First-principles data

[PBEsol+DMFT] FeSi₅ in I4/mcm: maximum PM-phase persistent d-shell moment = 0.117 μB, instantaneous d-shell moment (maximum over sites) = 1.606 μB, quasiparticle mass renormalization = 1.097
[r²SCANh] C6H6AlIO2 in P-1, at 2 GPa: computed min. direct gap = 3.830 eV
[BEEF-vdW] C2H12F6N2Si in C2/c: atomic volume = 9.9 Å^3/atom
[r2SCAN] Co3Ge in Cmcm, spins ferromagnetic (remark: doubtful: it relaxed to a cell whose proportions differ from the given one's by over 8%): atomic volume = 11.3 Å^3/atom
[vdW-DF-cx] Bi₂ClInS₄ in C2/m: atomic volume = 23.3 Å^3/atom
[LDA] Pt₂Se₁₀Sn₂Ti in C2/m, at 3 GPa: DOS within ~0.4 eV of EF = 0.243 states/eV per atom
[HSE06] BrINa₂ in R3̄m, P2/m order with 50% unlike pairs: lattice constant a = 4.407 Å, lattice parameter c = 21.59 Å, ρ_calc = 3.469 g/cm³, mean NN distance = 3.080 Å
[HSE06] Be₂S₃Te₂Zn₃ in R3m: computed E_gap = 1.50 eV
[SOGGA] BrF₂Rb in R3̄m: minimum optical phonon frequency ω_min at the Γ point (imaginary modes negative) = 64.61 1/cm
[LDA] O₄TiW in I4₁md (remark: doubtful: it includes the strain energy of another functional's geometry): enthalpy of formation = -2.80 eV/atom
[RS-DDH] C2H9N4O4Bi in Cc: computed E_gap = 6.27 eV
[SevenNet-l3i5+D3(BJ) (machine-learned potential)] Al₂CaO₄ in P2₁/m: atomic volume = 10.4 Å^3/atom [experimental value: Al2CaO4 (P21/c): volume 12.73 Å³/atom (diffraction)]
[r²SCAN-L] Cr6GaGe in Pm-3, -1.2% biaxial strain in the (001) plane: DOS within ~0.2 eV of EF = 0.762 states/eV per atom
[PBEsol] GeNi₂Si in Fm3̄m, at 4 GPa: minimum optical phonon frequency ω_min at the Γ point (imaginary modes negative) = 136.2 1/cm
[r2SCAN] Fe₂MgMnN in P4/mmm, -1% biaxial strain in the (001) plane (remark: doubtful: it relaxed to a cell whose proportions differ from the given one's by over 8%): magnetization M = 1.63 μB/atom
[r2SCAN] Ba4Pd4Li3CdZn4 in R3m: K0 = 39 GPa
[r²SCAN+rVV10] La₂LiMgRh₂Si₄ in C222: computed E_gap = 0.00 eV
[rev-vdW-DF2] S₂Se₂TiW in P6̄m2, +2.4% biaxial strain in the (0001) plane: strain energy Es = 13.98 meV atom⁻¹, mean biaxial stress (tension positive) = 4.607 GPa
[DD-PBE0] C₃H₇PO₂ in P1̄, at 1 GPa: computed E_gap = 7.40 eV
[r2SCAN] AuPtSb₂ in P3̄m1: computed E_gap = 0.00 eV
[r2SCAN] Ag₂MgSe₄Ti in I4̄: hole effective mass (harmonic mean over directions) = 1.000 m_0, polycrystalline shear modulus in the Voigt-Reuss-Hill approximation = 10.85 GPa, VRH Young's modulus = 30.43 GPa, C11 = 63.75 GPa, C12 = 46.24 GPa
[r²SCAN+rVV10] Pt₂S₂SeTe in P1, P1 order with 58% unlike pairs (remark: doubtful: it includes the strain energy of another functional's geometry): enthalpy of formation = -0.44 eV/atom
[PBEsol+DMFT] CsCl-type CoSi in Pm-3m, -1.5% biaxial strain in the (001) plane: maximum PM-phase persistent d-shell moment = 0.254 μB, instantaneous d-shell moment (maximum over sites) = 1.311 μB, quasiparticle mass renormalization = 1.455
[MGGAC] GaHf₄N₂Sc in P6̄m2, +2% uniaxial strain along [1-100], other dimensions held: computed E_gap = 0.00 eV